First-principles data

Compound	Symmetry	Case	Functional	Remark	Result	experiment
GeB2Se5	P-1	-	r²SCAN+rVV10	-	E_f -0.21 eV/atom	-
orthorhombic Fe2LuSiC	Cmcm	-	r2SCAN	-	maximum on-site magnetic moment 1.73 μB; saturation magnetization 0.00 T; Fermi-level spin polarization magnitude 0.00 %; FM stabilisation energy against the most favourable competing order -99 meV per magnetic atom	-
orthorhombic SnMn4Ti5H4	Cmmm	-	r2SCAN	-	magnetization M 0.58 μB/atom	-
SrZr(BO3)2	R-3c	-	r2SCAN	-	theoretical smallest direct band-gap energy E_g,dir 5.34 eV	-
Nb2MnB2	P4/mbm	double counting: fixed, kelvin: 600	PBEsol+DMFT at 600 K with a fixed double counting	-	share of the density of states projected onto magnetic ions at the poorer gap edge in dynamical mean-field theory (0 if there is no gap or a wide band sets it) 0.00 %	-
(01-18)-oriented rhombohedral Rh3La5Se2 surface	R-3m	-	r2SCAN	-	WF 2.89 eV	-
MgS	P42/mnm	-	r2SCAN	-	magnetization M 0.00 μB/atom	-
monoclinic CuBiBaF7	P2/c	-	r2SCAN	-	maximum on-site magnetic moment 0.76 μB; saturation magnetization 0.00 T; FM stabilisation energy against the most favourable competing order -16 meV per magnetic atom	-
orthorhombic NiAs2S4	Pnma	-	r²SCAN+rVV10	-	crystal density 4.16 g cm⁻³; decomposition energy (negative if stable) 37 meV per atom; E_coh 3.59 eV/atom	-
monoclinic RhYLa2O6	C2/c	-	r2SCAN	-	magnetization M 0.00 μB/atom	-
rhombohedral In5Si2	R-3m	-	r2SCAN	-	volume 26.1 Å^3/atom	-
orthorhombic Ru2Li2Ge2B	Cmcm	-	r2SCAN	-	crystal density 6.93 g cm⁻³; decomposition energy (negative if stable) 156 meV per atom; E_coh 4.43 eV/atom; density of states at the Fermi level 0.22 per eV per atom	-
monoclinic TiRhYO5	P2_1/c	-	r²SCAN+rVV10	-	E_f -2.85 eV/atom	-
NaCl-type LiI	-	-	r²SCAN+rVV10	-	relative energy of the zinc-blende phase 2 meV per atom	-
monoclinic CrMnF7	C2	-	r²SCAN+U+rVV10	-	crystal density 3.97 g cm⁻³; decomposition energy (negative if stable) 1 meV per atom	-
triclinic ordered Sn0.25Ge0.25Si0.5	P-1	-	r2SCAN	-	E_f 0.05 eV/atom	-
monoclinic Ni2N3O3F7	Cm	-	r²SCAN+rVV10	-	maximum on-site magnetic moment 1.67 μB; saturation magnetization 0.00 T; FM stabilisation energy against the most favourable competing order -88 meV per magnetic atom	-
tetragonal TiSc3O2N2	P4/mmm	no spin	r2SCAN	-	crystal density 4.71 g cm⁻³; E_coh 6.61 eV/atom; density of states at the Fermi level 0.374 per eV per atom	-
TeS7	P21/c	light: 450, lifetime: 1, gap: HSE06, bands: semilocal, shift: -0.15	AMSET (on r²SCAN's bands)	with an input set by hand	electron mobility in the cell 15.9 cm²/Vs; μ_p in the cell 4.5 cm²/Vs	-
orthorhombic CrSiO3	Fmmm	-	r²SCAN+U	-	theoretical E_gap 2.18 eV	-
In3MoO6	R3	-	r²SCAN+U	-	G 68 GPa; Young's modulus 181 GPa	-
orthorhombic YGe3N5	Pna2_1	-	r2SCAN	-	theoretical E_gap 2.65 eV	-
tetragonal Sr2N3H	I4_1md	-	HSE06	-	average altermagnetic spin splitting (HSE06) 0.077 eV	-
tetragonal W4Ge3	I4/mmm	-	r2SCAN	-	E_f 0.30 eV/atom	-
PdIn2SiSe6	P-1	-	r²SCAN+rVV10	-	crystal density 5.50 g cm⁻³; decomposition energy (negative if stable) 67 meV per atom; E_coh 3.57 eV/atom	-
(101)-oriented orthorhombic V2SiO4 surface	Fddd	-	r2SCAN	-	γ_surf 0.87 J/m²	-
orthorhombic GdO	Pnma	-	the learned potential PET-OMATPES, at its own relaxed structure and not DFT's	-	V_0 (MLIP-relaxed structure) 20.95 Å^3/atom; MLIP formation energy (MLIP-relaxed structures) -2.991 eV/atom; ML-potential decomposition energy (negative if stable, all structures relaxed with the same potential) 122 meV per atom	-
monoclinic In4Cd3Se9	C2	-	HSE06	-	theoretical smallest direct band-gap energy E_g,dir 1.67 eV	-
trigonal NbF	P3_1	-	r2SCAN	-	crystal density 5.97 g cm⁻³; decomposition energy (negative if stable) 170 meV per atom; E_coh 5.60 eV/atom; density of states at the Fermi level 0.27 per eV per atom	-
D022-TiGa3	I4/mmm	no spin	r2SCAN	-	volume 15.4 Å^3/atom	TiGa3 (I4/mmm): volume = 15.67 Å³/atom (diffraction)
orthorhombic OsFeO4	P2_12_12	-	r²SCAN+U	-	maximum on-site magnetic moment 3.85 μB; saturation magnetization 0.00 T; FM stabilisation energy against the most favourable competing order -116 meV per magnetic atom	-
paramontroseite VO2	Pnma	-	r²SCAN+U	-	maximum on-site magnetic moment 0.88 μB; saturation magnetization 0.36 T; Fermi-level spin polarization magnitude 100 %; FM stabilisation energy against the most favourable competing order 10.5 meV per magnetic atom	-